Calculated properties

Crystal	Space group	experiment	Theory	Remark	Result
marcasite-type RuAs2	Pnnm	a = 5.428, b = 6.183, c = 2.969 Å (diffraction, on the paper's own axes)	LDA	-	lattice parameter a 5.391 Å; lattice parameter b 6.128 Å; length of lattice vector c 2.950 Å
PbFeO(BO3)	Pnma, orthorhombic	a = 7.009, b = 5.941, c = 8.334 Å (X-ray diffraction, on the paper's own axes)	PBE+D3	D3 may have made this false	lattice parameter a 6.642 Å; lattice parameter b 5.946 Å; length of lattice vector c 8.770 Å
YbAgGe	P-62m, hexagonal	-	HSE06+D3	-	compression modulus 76 GPa
B2 TiCo	-	-	MS2	-	average volume per atom 13.3 Å^3/atom